First-principles data

With r2SCAN, we obtain for cubic W$_5$Mo$_3$ in Im-3m a density of electronic states g(E) within roughly 0.2 eV on either side of the Fermi level of 0.476 states/eV per atom.
Calculations on trigonal Cu$_7$Ni$_5$ in P3m1 (ε$_{biax}$ = +1.2% in the (0001) plane) with r2SCAN yield a density of electronic states g(E) within roughly 0.4 eV on either side of the Fermi level of 0.734 states/eV per atom and a max. atomic spin moment m$_s$ of 0.672 μB.
With r2SCAN+D3(BJ), we obtain for orthorhombic ZnBeSeTe in Pmm2 a theoretical smallest valence-to-conduction band gap at the same k-point of 1.958 eV.
Calculations on trigonal Re$_3$S$_4$Te$_2$ in P3m1 with HSE06+D3(BJ) yield a theoretical band-gap energy of 0.00 eV.
Calculations on triclinic C$_{18}$H$_4$F$_4$N$_4$Se$_4$ in P-1 with rVV10 yield a CBM effective mass of 2.75 m_0.
With WC, we obtain for orthorhombic Mn$_2$ScB$_6$ in Immm (magnetic ordering: ferromagnetic) a density of electronic states g(E) within roughly 0.4 eV on either side of the Fermi level of 0.440 states/eV per atom, a spin polarization ratio near the Fermi energy of 6.22 % and a max. atomic spin moment m$_s$ of 0.555 μB.
With PBEsol, we obtain for monoclinic Fe$_8$PtCo$_2$ in C2/m a magnetization M of 2.26 μ_B/atom.
Experimentally, Ag2Se (P212121) has a volume of 19.80 Å³/atom (diffraction). With TM, we obtain for cubic Ag$_2$Se in Pn-3m a volume per atom of 29.3 Å3/atom.